crystal & symmetry & case & theory & remark & result & measured \\
\hline
MoPt$_{4}$S$_{6}$Se$_{4}$ & P3m1 & - & rev-vdW-DF2 & - & energy of formation -0.43 eV/atom & - \\
SbTe3 & Cmcm & - & HSE06 & - & calculated band gap 0.00 eV & - \\
Mg$_{2}$SiO$_{4}$ & P$\bar{3}$m1 & under uniaxial strain of -0.75% in the [1$\bar{1}$00] direction & HSE06+BSE & - & binding energy of the lowest direct exciton 0.769 eV; reflectance at 589 nm 7.149 %; refractive index at 589 nm 1.730 & unstrained Mg2SiO4 (forsterite): refractive index 1.65 (approximate mean index) \\
NaCa$_{2}$BiO$_{5}$ & Immm & - & mBJ & doubtful & hole mass (harmonic mean over directions) 2.748 m_e & - \\
PbBeZn2Se4 & P3m1 & - & r2SCAN & - & volume 24.4 Å³/atom & - \\
ZrRu$_{6}$Si$_{5}$ & Cmmm & - & r2SCAN+SOC & doubtful: it includes the strain energy of another functional's geometry & energy of formation -0.67 eV/atom & - \\
Ga$_{3}$AlP$_{2}$SbAs & P1 & at 4 gigapascals & HSE06 & - & longest distance from P to its first shell of neighbours 2.393 Å; change in volume -4.434 % & - \\
MnFeGe & Pmmn & ε$_{biax}$ = +0.8% in the (001) plane & HSE06 & - & net moment 1.97 μB/atom & - \\
Bi$_{2}$Te$_{3}$ & P$\bar{3}$m1 & ε$_{biax}$ = -2% in the (0001) plane & r2SCAN+D3(BJ) & - & calculated smallest direct gap 1.033 eV & unstrained Bi2Te3 (R-3m): smallest direct gap 0.18 eV \\
Lu$_{4}$P$_{3}$Bi & Pm$\bar{3}$m & - & vdW-DF2 & - & bulk modulus 72 GPa & - \\
InGa6Sb4As3 & R3m & - & PET-OMat-S (machine-learned potential) & - & volume 28.2 Å³/atom & - \\
IrB$_{2}$ & Pmmn & - & TPSS & - & energy of formation -0.06 eV/atom & - \\
Cs$_{2}$TlCl$_{5}$ & I4mm & - & LDA & - & volume 32.0 Å³/atom & Cs2TlCl5 (Pnma): volume 32.49 Å³/atom (diffraction) \\
beta-CuCNS & R3m & under uniaxial strain of -0.8% in the [11$\bar{2}$0] direction & r2SCAN & doubtful & mean electron mass 1.57 m_e & - \\
MoSi3C4 & Fmm2 & Amm2 order & GFN1-xTB (tight binding) & - & density of states within about 0.4 eV of the Fermi level 0.691 states/eV per atom; energy relative to the Pmm2 order 144.2 meV/atom & - \\
BaCrV$_{2}$O$_{8}$ & P$\bar{3}$m1 & using the BaMoV$_{2}$O$_{8}$ cell parameters & r2SCAN & - & mean distance to the nearest neighbour 1.823 Å; mean distance from the Cr site to its 6 nearest neighbours 1.909 Å & - \\